DFT results

[MACE-MPA-0 (machine-learned potential)] Bi4As2Se3S [Cm]: cell volume per atom = 28 Å^3/atom
[r2SCAN+D3(BJ)] Ge4S2Se5Te [#156]: density ρ = 5.364 g/cm3, average nearest-neighbor distance ⟨dNN⟩ = 2.538 Å, length of lattice vector a = 3.554 Å, c-axis lattice parameter = 24.82 Å, Ge-site bond length averaged over the 6 nearest neighbours = 2.560 Å
[PBEsol] RbKZn2P2 [P-3m1]: CBM effective mass = 0.14 m_0
[HSE06] InZn2AgSe4 [#121], (001) biaxial strain, ε = -4.5%: length of lattice vector a = 5.633 Å, c-axis lattice parameter = 12.41 Å, density ρ = 5.646 g/cm3, average nearest-neighbor distance ⟨dNN⟩ = 2.491 Å, minimum distance from Ag to its nearest neighbors = 2.607 Å, largest Ag–ligand distance in the first coordination shell = 2.607 Å
[PET-OMAD-S (machine-learned potential)] CuBeSb [#166]: elastic stiffness constant C11 = 81.16 GPa, elastic stiffness constant C12 = 95.53 GPa, elastic stiffness constant C13 = 8.71 GPa, elastic stiffness constant C33 = 76.93 GPa, elastic stiffness constant C44 = 6.76 GPa
[HSE12] YMg2Si2 [#123]: theoretical band gap = 0.0 eV
[r2SCAN+D3(BJ)] GaAl2P3 [#146]: cell volume per atom = 20 Å^3/atom
[r2SCAN] YCaAsS [#160] (remark: without LO-TO splitting): highest optical phonon frequency at Γ = 242 1/cm
[PET-OMAD-S (machine-learned potential)] Cu2SrSiAs [#107]: elastic stiffness constant C44 = 54.31 GPa, ν_VRH = 0.249, longitudinal sound speed in the polycrystalline material = 4.945 km s⁻¹, transverse wave speed cT in a polycrystalline solid = 2.859 km s⁻¹, elastic Debye temperature θD = 364.9 K
[BLYP] NiTiZr [#129]: cell volume per atom = 17 Å^3/atom
[GFN1-xTB (tight binding)] ordered InP0.25As0.75 [#121]: lowest Γ-point phonon frequency excluding acoustic modes (imaginary reported as negative) = 18.69 1/cm
[mBEEF] PbHfO3 (lead hafnate) [#11]: theoretical smallest valence-to-conduction band gap at the same k-point = 3.241 eV [observed: PbHfO3 (perovskite, Pbam): band gap = 3.4 eV (optical measurement)]
[r2SCAN] Li2SrSnTeSe3 [Cm]: theoretical band gap = 1.7 eV
[r2SCAN] ordered Hf0.5Zr0.5N [#164]: electronic density of states near the Fermi level (within about 0.2 eV) = 0.263 states/eV per atom
[r2SCAN] Ga3AlAs2Bi2 [#25] (remark: metallic, and in good metals electrons carry most of the heat; the lattice part leaves out scattering by electrons, so may be too high): lowest Γ-point phonon frequency excluding acoustic modes (imaginary reported as negative) = 38.11 1/cm, κl,avg (300 K) = 14.24 W m⁻¹ K⁻¹, lattice thermal conductivity (κxx + κyy + κzz)/3 at room temperature with one isotope per element = 14.35 W m⁻¹ K⁻¹
[SCAN+rVV10] Cd2HgS3 [P63mc] (remark: doubtful: it includes the strain energy of another functional's geometry): heat of formation = -0.6 eV/atom
[TM] PuCs2BrCl5 [#8]: total magnetic moment per atom = 0.4 μ_B/atom
[DD-r2SCANH] LiNbO3-type ZnTiO3 [R3c], -3% biaxial strain in the (0001) plane: theoretical band gap = 4.9 eV [observed: unstrained ZnTiO3 (R-3): band gap = 3.1 eV]
[HSE06] Sr3Ca3Pt3Ag2Au [C2], +2.4% biaxial strain in the (100) plane: cell volume per atom = 28 Å^3/atom
[LDA (VWN)] Zn3Pd2Ti [#99]: theoretical band gap = 0.0 eV
[r2SCAN] Sn4Ge2SeTe5 [P3m1]: bulk modulus B = 30 GPa
[HSEsol] InZr2As [#160] (remark: without LO-TO splitting): highest optical phonon frequency at Γ = 287 1/cm
[MACE-MPA-0 (machine-learned potential)] WIn3Te2 [#139] (remark: doubtful: the cell is unstable against strain in DFT): elastic stiffness constant C44 = 9.21 GPa, ν_VRH = 0.348
[HSE06] ordered Mg0.5Hg0.5Se [#156], using the MgHgS2 cell parameters: theoretical band gap = 1.2 eV